Formula, Symmetry, System, Theory, Remark, Result, measured
cubic Na, Pm-3n, "(001) slab, 4.1 Å film", PBE, doubtful, mean nearest-neighbour distance 3.366 Å; smallest interatomic separation 3.248 Å, -
1T-HfSe2, P-3m1, "sheet, 1 layer", PBE+D3(BJ), -, IP 5.47 eV, -
tetragonal CdTi, P4/nmm, "(100) slab, 8.6 Å film", r2SCAN, -, work function 3.85 eV, -
1T-TiSe2, P-3m1, "sheet, 2 layers", LDA, -, work function 5.49 eV, -
trigonal AsIn3P2, P-3m1, "neutral native phosphorus interstitial (P_i), 24-atom cell", LAK, -, average DOS within approximately ±0.4 eV of the Fermi level 0.217 states/eV per atom, -
orthorhombic AsGa3PSb, Imm2, "(010) slab, 8.1 Å film", WC, -, conduction band minimum below the vacuum level 3.96 eV, -
trigonal ordered Mg0.5Zn0.5O, P3m1, "(11-20) slab, 9.8 Å film", LDA, doubtful: it includes the strain energy of another functional's geometry, surface energy 1.36 J/m^2, -
ordered W0.5Mo0.5Si2, -, "(100) film, about 8 Å thick ({001} on the underlying tetragonal axes), with As for the outermost Si", LDA, -, average DOS within approximately ±0.2 eV of the Fermi level 0.741 states/eV per atom, -
SrSbP, P4/nmm, -, r2SCAN, -, length of lattice vector a 4.459 Å; c 8.803 Å; crystallographic density D_x 4.560 g cm⁻³; mean nearest-neighbour distance 2.655 Å; average nearest-neighbor distance for phosphorus atoms 2.464 Å, -
GeTiO4, Cmmm, -, rigid-ion Morse (force field), -, mean atomic volume 9.9 Å³ per atom, -
monoclinic HfS2Se2Sn, P2/m, -, PBE+D3(BJ), -, modulus of rigidity (Hill average) 19.71 GPa; modulus of elasticity (Hill average) 49.90 GPa; Poisson's ratio ν_H in the Hill approximation 0.266, -
SnGe3S6Se2, P1, -, r2SCAN, -, E_f -0.40 eV/atom, -
orthorhombic AlAs3Ga2, Imm2, "(010) slab, 12.2 Å film", HSE06@PBE, -, conduction band minimum below the vacuum level 3.85 eV, -
spinel CdIn2O4, Fd-3m, "neutral Cd vacancy, 28-atom cell, from the pure elements", SevenNet-0 (machine-learned potential), -, E_f 5.01 eV, -
trigonal Hg2MgS3, P3m1, "(11-20) slab, 4.1 Å film", PBEsol, -, IP 5.90 eV, -
rhombohedral AlCScTe, R3m, -, r2SCANh, -, computed largest spacing between adjacent energy levels near the Fermi level 1.448 eV; computed HOMO-LUMO gap 1.448 eV, -
TiSnS2Se2, Pm, "sheet, 2 layers", LDA, doubtful, work function 6.18 eV, -
beta-GaS, P6_3/mmc, "sheet, 4 layers", HSE06@PBE, -, conduction band minimum below the vacuum level 3.74 eV, -
diamond-cubic Ge, Fd-3m, "(111) slab, 13.1 Å film, hydrogen-capped", r2SCAN, -, computed lowest direct bandgap 0.677 eV, -
monoclinic ITe8, C2, far pair, MS2, -, computed HOMO-LUMO gap 0.000 eV, -
cubic Ca4LaSr3, Im-3m, -, r2SCAN, -, average DOS within approximately ±0.4 eV of the Fermi level 1.436 states/eV per atom; modulus of rigidity (Hill average) 7.92 GPa; modulus of elasticity (Hill average) 20.32 GPa; maximum phonon frequency at Γ (simulation cell) 146.5 1/cm; SrCa–CaLa mixing energy (Pm-3m endmembers as reference) 25.49 meV atom⁻¹, -
L11 CoPt, R-3m, "Zn substituting for Co, 25% Zn", r2SCAN, -, average DOS within approximately ±0.4 eV of the Fermi level 0.846 states/eV per atom; DOS spin polarization near E_F -58.57 %; total magnetic moment per cell 6.561 Bohr magnetons; maximum atom-resolved spin moment 2.067 Bohr magnetons, -
Li3PS2Se2, Fmm2, "neutral S-on-Se antisite, 32-atom cell, from the pure elements", rev-vdW-DF2, doubtful: it includes the strain energy of another functional's geometry, E_f -0.56 eV, -
face-centered cubic Au, -, -, MACE-MPA-0 (machine-learned potential), -, mean atomic volume 18.1 Å³ per atom, volume = 16.96 Å³/atom (diffraction)
monoclinic Cd2HgTe4Zn, C2, -, PET-OMat-S+D3(BJ) (machine-learned potential), -, mean atomic volume 33.1 Å³ per atom, -
MoSi2-type AlAu2, I4/mmm, "(110) slab, 7.0 Å film", PBE, doubtful: it includes the strain energy of another functional's geometry, surface energy 0.77 J/m^2, -
chalcopyrite CaGeN2, -, "(110) slab, 3.8 Å film", PBE+D3(BJ), -, surface energy 1.63 J/m^2, -
α-PbO2-type O2Ti, -, "(100) slab, 4.5 Å film", Buckingham (force field), -, surface energy 2.42 J/m^2, "O2Ti (rutile, P42/mnm): mean surface energy = 2.2 J/m² (calorimetry)"
4H-SiC, P63mc, "(10-10) surface, 8.0 Å film, hydrogen-capped", LDA, -, conduction band minimum below the vacuum level 2.20 eV, -
NaScZn4N4, P2/m, -, PET-OMAD-S (machine-learned potential), -, E_f -0.39 eV/atom, -
orthorhombic ordered CdBr1.5Cl0.5, Fmm2, -, SevenNet-l3i5+D3(BJ) (machine-learned potential), -, mean atomic volume 32.4 Å³ per atom, -
monoclinic ordered Si0.5Ge0.5, C2/c, "neutral silicon vacancy (V_Si), 32-atom cell", GFN1-xTB (tight binding), -, average DOS within approximately ±0.4 eV of the Fermi level 0.314 states/eV per atom, -